Cohesive energy: theory against experiment

α-KNO3: calculated: DFT-r2SCAN 3.89 eV/atom; DFT-PBE 4.1 eV/atom; r2SCAN+rVV10 3.96 eV/atom | expt.: 1804.1 kJ/mol, or 3.7396 eV per atom (enthalpy of atomisation at 298.15 K)
cubic Li2S: calculated: RPA, on the r2SCAN structure 3.41 eV/atom; DFT-r2SCAN 3.55 eV/atom; DFT-PBE 3.45 eV/atom; AFQMC, on the r2SCAN structure 3.65 eV/atom; the RPA on formation and cohesion (on r2SCAN's orbitals) 3.41 eV/atom; diffusion Monte Carlo, on the r2SCAN structure 3.58 eV/atom; r2SCAN+rVV10 3.62 eV/atom; diffusion Monte Carlo on cohesion (with LDA's fixed nodes) 3.58 eV/atom | expt.: 3.59 eV per atom (heats of formation); 247.9 kcal/mol, or 3.583 eV per atom (experimental atomization energy per formula unit); 250.8 kcal/mol, or 3.625 eV per atom (antifluorite)
vysotskite (PdS) (P42/m): calculated: DFT-r2SCAN 3.99 eV/atom; DFT-PBE 3.77 eV/atom; r2SCAN+rVV10 4.23 eV/atom; RPA, on the r2SCAN structure 3.57 eV/atom | expt.: 3.8 eV per atom
α-CsCl: calculated: DFT-PBE 3.03 eV/atom; r2SCAN+rVV10 3.39 eV/atom; DFT-r2SCAN 3.24 eV/atom | expt.: 648 kJ/mol, or 3.36 eV per atom (heats of formation); 153.1 kcal/mol, or 3.32 eV per atom; 151.3 kcal/mol, or 3.281 eV per atom
h-BN: calculated: diffusion Monte Carlo on cohesion (with LDA's fixed nodes) 6.85 eV/atom; AFQMC 6.767 eV/atom; the RPA on formation and cohesion (on r2SCAN's orbitals) 6.48 eV/atom; r2SCAN+rVV10 6.96 eV/atom | expt.: 6.6 eV per atom (hexagonal)
α-PbF2: calculated: r2SCAN+rVV10 4.22 eV/atom; DFT-r2SCAN 4.08 eV/atom; DFT-PBE 4.1 eV/atom | expt.: 244.2 kcal/mol, or 3.53 eV per atom (PbCl2 type)
zinc-blende GaP (F-43m): calculated: the RPA on formation and cohesion (on r2SCAN's orbitals) 3.56 eV/atom; AFQMC, on the r2SCAN structure 3.76 eV/atom; diffusion Monte Carlo on cohesion (with LDA's fixed nodes) 3.67 eV/atom; AFQMC on cohesion (with the RPA's size correction) 3.76 eV/atom; RPA, on the r2SCAN structure 3.56 eV/atom; DFT-r2SCAN 3.64 eV/atom; r2SCAN+rVV10 3.8 eV/atom; DFT-PBE 3.48 eV/atom | expt.: 174 kcal/mol, or 3.77 eV per atom (zincblende); 3.51 eV per atom (zincblende); 167 kcal/mol, or 3.621 eV per atom (atomization energy per formula unit)
C-type Sc2O3: calculated: r2SCAN+rVV10 7.31 eV/atom; DFT-r2SCAN 7.17 eV/atom | expt.: 7.03 eV per atom (with the zero-point motion left in, extrapolated to 0 K, from enthalpies of formation and atomisation)